{"formula": "half-Heusler ScPdSb", "xc": "PBE", "remark": "doubtful: the gap is so narrow that the bands may be inverted", "electron effective mass m* [m_0]": 0.84}
{"formula": "gallium(II) selenide", "case": "atomically thin sheet, uniaxially strained in-plane by -1.5%, normal to a shortest lattice vector", "xc": "PBE+D3", "calculated minimum direct band gap [eV]": 2.092}
{"formula": "Fe1 Se2 Zn1", "sg": "P-4m2", "case": "[001] axis strained by +2%, remaining dimensions unchanged", "xc": "rev-vdW-DF2", "calculated band gap [eV]": 0.00}
{"formula": "AgCuIn", "sg": "Imm2", "case": "at 3 GPa", "xc": "r2SCAN", "density of states N(E) averaged over approximately E_F ± 0.2 eV [states/eV per atom]": 0.223, "mean magnitude of the group velocity on the Fermi surface [10⁵ m/s]": 12.83}
{"formula": "SnWS2Se2", "sg": "Cm", "xc": "r2SCAN", "remark": "doubtful: it includes the strain energy of another functional's geometry", "formation energy per atom [eV/atom]": -0.40}
{"formula": "Cd1 Mg1 Te4 Zn2", "sg": "Cm", "case": "(001) biaxial strain, ε = -0.75%", "xc": "WC", "calculated band gap [eV]": 1.13}
{"formula": "Al1 Ga1 In1 P3", "sg": "Cm", "xc": "LDA", "calculated minimum direct band gap [eV]": 1.274}
{"formula": "TiSeTe", "case": "sheet", "xc": "r2SCAN", "remark": "doubtful: it includes the strain energy of another functional's geometry", "formation energy per atom [eV/atom]": -0.92}
{"formula": "Mn1 O3 V1", "sg": "R-3", "xc": "PBEsol", "remark": "doubtful", "density of states N(E) averaged over approximately E_F ± 0.2 eV [states/eV per atom]": 0.401, "spin polarization ratio near the Fermi energy [%]": -90.42}
{"formula": "wurtzite gallium(III) phosphide", "sg": "P6_3mc", "case": "[0001]–[11-20] shear strain: +5.4%", "xc": "PBE", "calculated band gap [eV]": 1.26, "lab value": "GaP (P63mc): band gap 2.19 eV (nanostructure, film, 10 K, photoluminescence excitation)"}
{"formula": "B4AlNAs4", "sg": "R3m", "xc": "PBEsol", "θ_D^el [K]": 679.2}
{"formula": "MnFeCo3Ni3", "sg": "P-4m2", "case": "at 12 GPa", "xc": "LDA", "calculated band gap [eV]": 0.00}
{"formula": "ZnCdSeTe", "sg": "P3m1", "case": "+1% biaxial strain in the (11-20) plane", "xc": "PBEsol", "remark": "doubtful: the gap is so narrow that the bands may be crossed or inverted", "calculated band gap [eV]": 0.03}
{"formula": "yttrium trifluoride", "sg": "Pm-3m", "xc": "PET-OMat-S (machine-learned potential)", "modulus of rigidity (Hill average) [GPa]": 28.18, "Hill Young's modulus E_H [GPa]": 74.74, "C11 [GPa]": 191.6, "C12 [GPa]": 11.72, "C44 [GPa]": 9.44}
{"formula": "TiTaC2", "sg": "R-3m", "case": "-3% biaxial strain in the (0001) plane", "xc": "PET-OMat-S (machine-learned potential)", "mean atomic volume [A^3/atom]": 10.3}
{"formula": "As1 Ga5 P3 Sb1", "sg": "Cm", "xc": "B3LYP", "calculated band gap [eV]": 0.83}
{"formula": "Ge1 Si1", "sg": "P3m1", "case": "(10-10) biaxial strain, ε = +1%", "xc": "r2SCAN", "calculated minimum direct band gap [eV]": 1.030}
{"formula": "GeSe", "case": "sheet, +4.8% uniaxial strain along a shortest lattice vector, other dimensions held", "xc": "LDA", "conduction band minimum below the vacuum level [eV]": 4.00}
{"formula": "wurtzite AlSb", "sg": "P63mc", "case": "-4.5% biaxial strain in the (0001) plane", "xc": "PBEsol", "unit-cell parameter a [Å]": 4.153, "cell length c [Å]": 7.337, "density ρ [g cm⁻³]": 4.507, "mean distance to the closest neighbouring atom [Å]": 2.602, "minimum first-shell distance around Sb [Å]": 2.602, "maximum first-shell Sb–neighbour separation r_max [Å]": 2.659, "lab value": "unstrained AlSb (cubic, F-43m): density 4.26 g/cm³ (298 K)"}
{"formula": "Mo3VS2Te6", "sg": "Pmm2", "case": "+3% biaxial strain in the (010) plane, other dimensions held", "xc": "rev-vdW-DF2", "remark": "doubtful", "elastic strain energy [meV per atom]": 19.75}
{"formula": "Mo1 S1 Se3 Ti1", "sg": "P3m1", "xc": "optB88-vdW", "calculated band gap [eV]": 0.00}
{"formula": "Ga1 In1 S2", "sg": "P-6m2", "xc": "PET-OMAD-S+D3(BJ) (machine-learned potential)", "remark": "without LO-TO splitting", "top zone-centre optical mode [cm⁻¹]": 337}
{"formula": "Ge3 N8 Zr3", "sg": "R-3m", "xc": "PET-OMat-S (machine-learned potential)", "mean atomic volume [A^3/atom]": 12.2}
{"formula": "Hg1 Mg2 S3", "sg": "P6_3mc", "xc": "MACE-MPA-0 (machine-learned potential)", "C44 [GPa]": 14.53}